- Ba2Se3 (I41md): r2SCAN computed band gap 1.02 eV
- SnGe3O4 (P1): HSE06 computed band gap 2.50 eV
- AlCoMn (P4/nmm): LDA magnetic moment 0.46 μB/atom
- SnCoCl5F (P1), at 0.5 GPa: PBEsol lowest optical phonon at the zone centre (negative if imaginary) 80.20 cm⁻¹
- molybdenum tetraboride (P63/mmc): PBEsol+DMFT largest lasting moment of a d shell in the paramagnet 0.017 μB, largest instantaneous moment of a d shell 1.714 μB, mass enhancement of the quasiparticles 1.047
- TlNi5 (Cmmm): r2SCAN density 11.21 g/cm³, mean distance to the nearest neighbour 2.482 Å, lattice constant a 3.685 Å, lattice constant b 10.97 Å, lattice constant c 3.650 Å, mean distance from the Ni site to its 12 nearest neighbours 2.582 Å
- ZnRh2Ir (I4/mmm): LAK volume 14.4 Å³/atom
- In2V6N (Fm-3m): HSE06 density of states within about 0.2 eV of the Fermi level 0.651 states/eV per atom
- Zn2SO (Pmc21): r2SCAN mean lattice thermal conductivity at 300 K 18.39 W/(m K), mean lattice thermal conductivity at 300 K with a single isotope of each element 19.10 W/(m K)
- Ru5Re3 (P-6m2): MS2 density of states within about 0.2 eV of the Fermi level 0.705 states/eV per atom
- Ge3S2Se4 (P-3m1): TM (remark: doubtful: it includes the strain energy of another functional's geometry) formation energy -0.24 eV/atom
- lead hafnate (R3c): r2SCAN static dielectric constant 64.6 [experiment: PbHfO3 (Pbam): static permittivity 90 (powder)]
- aluminum oxide (C2/m): rev-vdW-DF2 computed band gap 4.75 eV [experiment: Al2O3 (α, R-3c): band gap 8.8 eV (direct)]
- PtCaN (P42/mmc): HSE06 density of states within about 0.2 eV of the Fermi level 0.254 states/eV per atom
- ZnFeLa2O6 (R-3), at 15 GPa: PBEsol (remark: without LO-TO splitting) highest zone-center phonon 768 cm-1
- BaRuRhP2 (I-4m2): SevenNet-l3i5 (machine-learned potential) elastic constant C44 20.46 GPa, Poisson's ratio (Hill average) 0.328, longitudinal speed of sound in a polycrystal 4.369 km/s, transverse speed of sound in a polycrystal 2.210 km/s, elastic Debye temperature 270.1 K
- TlAcSe2 (R-3m): PET-OMat-S (machine-learned potential) bulk modulus 33 GPa
- SnLa2MgO6 (R-3): HSE06 lowest optical phonon at the zone centre (negative if imaginary) -40.07 cm⁻¹
- V3Mo3Ge2 (R32): PBEsol resistivity at 300 K 44.4 μΩ cm
- GaZn2Y3 (P-3m1): r2SCAN resistivity times mean free path, ρλ (along c) 16.91 10⁻¹⁶ Ω m²
- CaCuO2 (P4/mmm), -1% uniaxial strain along [100]: PBEsol+DMFT largest lasting moment of a d shell in the paramagnet 0.239 μB, largest instantaneous moment of a d shell 0.793 μB, mass enhancement of the quasiparticles 2.100
- In2RhY (Cmcm), under biaxial strain of +1.6% in the (100) plane: PBEsol volume 21.3 Å³/atom
- D019 GaFe3, under uniaxial strain of -0.8% in the [0001] direction: r2SCAN lowest optical phonon at the zone centre (negative if imaginary) 102.8 cm⁻¹
- KHCl2 (I4/mcm): r2SCAN lattice constant a 6.919 Å, lattice constant c 7.838 Å, density 1.965 g/cm³, mean distance to the nearest neighbour 1.981 Å, mean distance from K to its 8 nearest neighbours 3.258 Å
- SnAg5 (R32), under biaxial strain of +1.2% in the (10-10) plane: r2SCAN lattice constant c 14.64 Å, density 9.882 g/cm³, mean distance to the nearest neighbour 2.912 Å, shortest distance from Ag to its first shell of neighbours 2.902 Å, longest distance from Ag to its first shell of neighbours 2.987 Å, strain normal to the (10-10) plane -1.295 %
- Ga2Ir2Sc (I4/mmm): r2SCAN elastic constant C33 238.0 GPa, elastic constant C44 24.01 GPa, Poisson's ratio (Hill average) 0.385, longitudinal speed of sound in a polycrystal 4.343 km/s, transverse speed of sound in a polycrystal 1.881 km/s, elastic Debye temperature 246.4 K
- AlNi2Co (R-3m), keeping the CoNi2Cu lattice: r2SCAN mean distance to the nearest neighbour 2.470 Å, mean distance from the Al site to its 12 nearest neighbours 2.476 Å
- CaGa3 (Pm-3m): HSE06 (remark: doubtful: it includes the strain energy of another functional's geometry) formation energy -0.26 eV/atom
- AlGa4TlP6 (P3m1): HISS computed band gap 1.78 eV
- CuMn (P4/mmm): HSE06 (remark: doubtful: it relaxed to a cell whose proportions differ from the given one's by over 8%) volume 14.1 Å³/atom
- InGaSSe (Pm): rVV10 electron effective mass 0.08 m_e
- Ga3Mg5Sr2 (Amm2): PET-MAD-S 1.6 (machine-learned potential) volume 25.4 Å³/atom